First-principles data

Crystal  Space group  Case  Theory  Remark  Calculated energy band gap [eV]  observed
α-Fe  -  uniaxial strain ε = -1.2% along [001]  DFT (PBE)  -  0.0  unstrained Fe (Im-3m): band gap 0 eV (a metal, no gap)
CrTa₂C₃  Immm  biaxial ε∥ = +2%, (001) plane  DFT (PBEsol)  -  0.0  -
SnWS₄  Imma  uniaxial strain ε = +0.5% along [010]  DFT (PBEsol)  -  0.0  -
L12 Ni3Ge  Pm-3m  at 8 GPa  DFT (PBE)  -  0.0  -
Al₃Ta₂Sc₂  P6/mmm  biaxial ε∥ = -0.5%, (0001) plane  DFT-LDA  -  0.0  -
PbCsI₂Br  Pmmm  relaxed from Pmmm  PBE0@PBE  -  3.5  -
AlGaNAs  Pm  -  r2SCAN+D3(BJ)  -  0.0  -
Ge2SbBiTe5  P3m1  -  HSE06@PBE  -  0.7  -
InGaAl6N8  Pm  -1.2% uniaxial strain along [010]  DFT-LDA  -  2.5  -
NbCrS₄  P6̄m2  biaxial ε∥ = +2.4%, (0001) plane  optB88-vdW  doubtful  0.0  -
NbSn₂ScO₆  P4/mmm  -  hybrid DFT (HSE06)  -  1.9  -
GaAlAs2  P3m1  +2% biaxial strain in the (0001) plane  GW (G₀W₀@PBE)  -  1.1  -